Computed values

| compound | symmetry | system | theory | remark | result | experiment |
|---|---|---|---|---|---|---|
| Ba2Zn2O2TeSe | P3m1 | - | r2SCAN | - | root mean square atomic displacement (Ba, ∥ c, 298 K) 0.108 Å; 298 K rms displacement ⟨u_⊥c²⟩^(1/2) of barium atoms 0.097 Å; root mean square atomic displacement (Zn, ∥ c, 298 K) 0.101 Å; 298 K rms displacement ⟨u_⊥c²⟩^(1/2) of zinc atoms 0.120 Å; root mean square atomic displacement (O, ∥ c, 298 K) 0.102 Å; 298 K rms displacement ⟨u_⊥c²⟩^(1/2) of oxygen atoms 0.110 Å | - |
| MnTiVSe2S2 | Cm | - | r²SCAN and PBEsol+U | - | εs 26.9 | - |
| BaMnS2 (barium manganese sulfide) | Cmcm | 300 K | r²SCAN+rVV10 | - | κph 1.6 W m⁻¹ K⁻¹; isotopically pure lattice thermal conductivity 1.6 W m⁻¹ K⁻¹; lattice thermal conductivity κL for 100 nm grains 1.2 W m⁻¹ K⁻¹; lattice component of thermal diffusivity 1.0 mm²/s; constant-volume volumetric heat capacity ρc_v 1.55 MJ/(m³ K); heat-capacity-weighted anharmonic linewidth (% of frequency) 4.4 | - |
| Y3BiO6 (yttrium bismuth oxide) | Cmc21 | - | r2SCAN | - | Tr(ε∞)/3 4.76 | - |
| Cs2Zn3O4 | Ibam | at 300 K | r2SCAN | - | 50% thermal conductivity accumulation frequency 53 1/cm; 90% thermal conductivity accumulation frequency 195 1/cm | - |
| ScSbTe3 | Pnma | - | r²SCAN+rVV10 | - | per cent change in a-axis length for a unit-cell volume change of 1 per cent 0.27; percent change in lattice parameter b per 1% change in volume 0.19; Δc/c0 in percent at a ΔV/V0 of 1% 0.54 | - |
| Ti-Ru-Rh-Ga compound TiRuRhGa | F-43m | holes | r²SCAN+SOC | The undoped crystal's own electrons and holes change the coefficient by 10 μV/K or more up to 10²⁰ per cm³ at 300 K, up to 10²⁰ at 600 K and up to 10²⁰ at 900 K, and the second set's often at heavier doping and lower temperature too. Those values, of which some even have their sign reversed, hang on the overlap, and on giving electrons and holes the same relaxation time. HSE06 gives these bands a gap of 0.09 eV | peak thermoelectric power factor per relaxation time at 300 K 4.3 ×10¹⁰ W/(m K² s); peak thermoelectric power factor per relaxation time at 600 K 14 ×10¹⁰ W/(m K² s); peak thermoelectric power factor per relaxation time at 900 K 25 ×10¹⁰ W/(m K² s) | - |
| Zn2SnGeP4 | I-4 | - | r2SCAN | - | n (E ⊥ c) 3.246; nc 3.266 | - |
| Ce3AlC (cerium aluminum carbide) | Pm-3m | - | r2SCAN | - | square root of the per-axis mean-square displacement (MSD) of Ce at 0 K 0.040 Å; square root of the per-axis mean-square displacement (MSD) of Al at 0 K 0.062 Å; square root of the per-axis mean-square displacement (MSD) of C at 0 K 0.070 Å | - |
| K4HgP2 (potassium mercury phosphide) | R-3m | - | r²SCAN+rVV10 | - | square root of the per-axis mean-square displacement (MSD) of K at 0 K 0.069 Å; square root of the per-axis mean-square displacement (MSD) of Hg at 0 K 0.042 Å; square root of the per-axis mean-square displacement (MSD) of P at 0 K 0.062 Å | - |
| IrSbSe | Pca21 | holes | HSE06+SOC | - | Seebeck coefficient α for a doping density of 1e+18/cm³ at 900 K 742 μV K⁻¹; Seebeck coefficient α for a doping density of 1e+19/cm³ at 900 K 544 μV K⁻¹; Seebeck coefficient α for a doping density of 1e+20/cm³ at 900 K 347 μV K⁻¹; Seebeck coefficient α for a doping density of 1e+21/cm³ at 900 K 157 μV K⁻¹ | - |
| ScGe2TaO8 | I-4m2 | - | r2SCAN | - | largest linear electro-optic coefficient 2.29 pm/V; largest EO figure of merit n³r 21.3 pm/V; maximum electro-optic figure of merit n³r/ε (ε along the field) 1.27 pm/V | - |
| MnZrF6·5H2O | C2 | - | r²SCAN+U+rVV10 and HSE06 | - | stiffness matrix element C11 86.1 GPa; stiffness matrix element C12 26.0 GPa; stiffness matrix element C13 23.6 GPa; stiffness matrix element C22 115 GPa; stiffness matrix element C23 23.3 GPa; stiffness matrix element C33 52.6 GPa | - |
| niobium oxytriiodide | C2 | holes | HSE06+SOC | - | peak thermoelectric power factor per relaxation time at 300 K 13 ×10¹⁰ W/(m K² s); peak thermoelectric power factor per relaxation time at 600 K 22 ×10¹⁰ W/(m K² s); peak thermoelectric power factor per relaxation time at 900 K 28 ×10¹⁰ W/(m K² s) | - |
| InGa3N4 | Cm | at 300 K | r2SCAN | - | κph 79 W m⁻¹ K⁻¹; isotopically pure lattice thermal conductivity 86 W m⁻¹ K⁻¹; lattice thermal conductivity κL for 100 nm grains 26 W m⁻¹ K⁻¹; lattice component of thermal diffusivity 33 mm²/s; constant-volume volumetric heat capacity ρc_v 2.43 MJ/(m³ K); heat-capacity-weighted anharmonic linewidth (% of frequency) 0.28 | In0.25Ga0.75N (alloy, P63mc): thermal conductivity 2.8 W/(m K) (film, 608 nm, 295 K, time-domain thermoreflectance) |
| monazite-type strontium selenate | - | electrons as charge carriers | HSE06+SOC | - | Seebeck coefficient α for a doping density of 1e+18/cm³ at 900 K -551 μV K⁻¹; Seebeck coefficient α for a doping density of 1e+19/cm³ at 900 K -355 μV K⁻¹; Seebeck coefficient α for a doping density of 1e+20/cm³ at 900 K -170 μV K⁻¹ | - |